First-principles data

GaRbCs2F6 (C2/m); PBEsol; Voigt–Reuss–Hill shear modulus 14.35 GPa; E_VRH 38.11 GPa; maximum phonon frequency at Γ (simulation cell) 514.4 cm^-1; formation energy referenced to the P-1 phases of Rb3GaF6 and Cs3GaF6 -20.90 meV/atom; Poisson's ratio νH in the Hill approximation 0.328; polycrystalline longitudinal elastic wave velocity vl 3.464 km/s
Ga2Al2Sb3As (P3m1); SevenNet-0 (machine-learned potential); Voigt–Reuss–Hill shear modulus 18.78 GPa; E_VRH 49.80 GPa; C11 71.92 GPa; C12 36.17 GPa; C13 32.15 GPa; C33 85.49 GPa
ordered In0.4Ga0.6Sb (I-4m2); SevenNet-l3i5 (machine-learned potential); Voigt–Reuss–Hill shear modulus 15.04 GPa; E_VRH 38.34 GPa; C11 51.75 GPa; C12 13.28 GPa; C13 20.38 GPa; C33 43.22 GPa
GaInAg2Se4 (I-42m); SevenNet-l3i5 (machine-learned potential); Voigt–Reuss–Hill shear modulus 13.74 GPa; E_VRH 37.53 GPa; C11 56.44 GPa; C12 42.36 GPa; C13 39.68 GPa; C33 60.98 GPa
MoW2Ta3 (Cmm2); MACE-MPA-0 (machine-learned potential); Voigt–Reuss–Hill shear modulus 88.36 GPa; E_VRH 239.8 GPa; Poisson's ratio νH in the Hill approximation 0.357; polycrystalline longitudinal elastic wave velocity vl 4.926 km/s; transverse acoustic velocity vT in polycrystalline form 2.324 km/s; elastic-constant Debye temperature TD 302.6 K
AlRh2Nb (P4/mmm); PET-MAD-S 1.6 (machine-learned potential); Voigt–Reuss–Hill shear modulus 80.07 GPa; E_VRH 211.4 GPa; C11 316.0 GPa; C12 102.7 GPa; C13 158.7 GPa; C33 293.0 GPa
alpha-cristobalite silicon dioxide (P4_12_12); PBEsol; Voigt–Reuss–Hill shear modulus 39.80 GPa; E_VRH 61.47 GPa; C11 52.54 GPa; C12 3.05 GPa; C13 -7.02 GPa [lab value: shear modulus 39.1 GPa (single crystal, Brillouin scattering), Young's modulus 65.2 GPa (single crystal, Brillouin scattering), C11 59.4 GPa (Brillouin scattering), C12 3.8 GPa (single crystal, Brillouin scattering), C13 -4.4 GPa (single crystal, Brillouin scattering)]
Ag5Fe4 (I4/mmm); MACE-MPA-0 (machine-learned potential); Voigt–Reuss–Hill shear modulus 29.56 GPa; E_VRH 80.16 GPa; C11 137.9 GPa; C12 52.02 GPa; C13 87.40 GPa; C33 103.9 GPa
CoPtSi (P4/nmm); MACE-MPA-0 (machine-learned potential); Voigt–Reuss–Hill shear modulus 51.29 GPa; E_VRH 142.5 GPa; C11 270.0 GPa; C12 167.6 GPa; C13 178.5 GPa; C33 358.7 GPa
MgRbSbCl6 (P312); PET-OMAD-S+D3(BJ) (machine-learned potential); Voigt–Reuss–Hill shear modulus 5.88 GPa; E_VRH 15.92 GPa; C11 35.77 GPa; C12 24.92 GPa; C13 14.64 GPa; C33 14.78 GPa
MgCd4SeTe4 (R3m); PET-OMat-S (machine-learned potential); Voigt–Reuss–Hill shear modulus 12.81 GPa; E_VRH 34.37 GPa; C11 57.19 GPa; C12 27.52 GPa; C13 23.60 GPa; C33 60.44 GPa
Ga3NiRh2Zr3 (P-62m); PET-OMat-S (machine-learned potential); Voigt–Reuss–Hill shear modulus 55.82 GPa; E_VRH 147.9 GPa; C11 210.7 GPa; C12 87.42 GPa; C13 124.3 GPa; C33 170.4 GPa
La3SnO (Pm-3m); SevenNet-l3i5 (machine-learned potential); Voigt–Reuss–Hill shear modulus 16.57 GPa; E_VRH 45.60 GPa; C11 86.36 GPa; C12 48.96 GPa; C44 15.28 GPa; Poisson's ratio νH in the Hill approximation 0.376
Mg4S2SeTe (C2/m); PET-OMat-S (machine-learned potential); Voigt–Reuss–Hill shear modulus 39.28 GPa; E_VRH 96.36 GPa; Poisson's ratio νH in the Hill approximation 0.227; polycrystalline longitudinal elastic wave velocity vl 5.500 km/s; transverse acoustic velocity vT in polycrystalline form 3.270 km/s; elastic-constant Debye temperature TD 392.0 K
HgNa2Rb2P2 (R-3m); PBEsol; Voigt–Reuss–Hill shear modulus 4.93 GPa; E_VRH 13.57 GPa; C11 29.31 GPa; C12 9.99 GPa; C13 11.79 GPa
ErSeF (P4/nmm); SevenNet-0 (machine-learned potential); Voigt–Reuss–Hill shear modulus 36.23 GPa; E_VRH 95.40 GPa; C11 137.5 GPa; C12 72.46 GPa; C13 60.90 GPa; C33 120.9 GPa
CsRbH2Cl4 (I422); WC; Voigt–Reuss–Hill shear modulus 5.84 GPa; E_VRH 15.11 GPa; C11 19.54 GPa; C12 11.79 GPa; C13 7.28 GPa
SrScSn (P4/nmm); PET-OMAD-S (machine-learned potential); Voigt–Reuss–Hill shear modulus 22.07 GPa; E_VRH 56.07 GPa; C11 68.19 GPa; C12 24.09 GPa; C13 29.90 GPa; C33 62.49 GPa
Ta2SiC (Immm); PET-MAD-S 1.6 (machine-learned potential); Voigt–Reuss–Hill shear modulus 54.32 GPa; E_VRH 144.7 GPa; Poisson's ratio νH in the Hill approximation 0.332; polycrystalline longitudinal elastic wave velocity vl 4.360 km/s; transverse acoustic velocity vT in polycrystalline form 2.187 km/s; elastic-constant Debye temperature TD 298.2 K
RuBaF6 (R-3m); optPBE-vdW; Voigt–Reuss–Hill shear modulus 17.00 GPa; E_VRH 46.26 GPa; C11 87.51 GPa; C12 45.01 GPa; C13 32.07 GPa; C33 104.4 GPa
Al2TlCo3 (P4/mmm); PET-OMat-S (machine-learned potential); Voigt–Reuss–Hill shear modulus 62.89 GPa; E_VRH 164.2 GPa; C11 229.5 GPa; C12 92.94 GPa; C13 107.4 GPa; C33 195.1 GPa
AuTa (P4/nmm); PET-OMAD-S (machine-learned potential); Voigt–Reuss–Hill shear modulus 32.55 GPa; E_VRH 92.36 GPa; Poisson's ratio νH in the Hill approximation 0.419; polycrystalline longitudinal elastic wave velocity vl 3.568 km/s; transverse acoustic velocity vT in polycrystalline form 1.335 km/s; elastic-constant Debye temperature TD 174.8 K
MoTiN2 (Pmmn); PET-OMat-S (machine-learned potential); Voigt–Reuss–Hill shear modulus 171.6 GPa; E_VRH 432.7 GPa; Poisson's ratio νH in the Hill approximation 0.261; polycrystalline longitudinal elastic wave velocity vl 8.521 km/s; transverse acoustic velocity vT in polycrystalline form 4.846 km/s; elastic-constant Debye temperature TD 750.4 K
PdV3N (Pm-3m); PET-MAD-S 1.6 (machine-learned potential); Voigt–Reuss–Hill shear modulus 52.89 GPa; E_VRH 146.4 GPa; C11 322.0 GPa; C12 153.7 GPa; C44 38.41 GPa; Poisson's ratio νH in the Hill approximation 0.384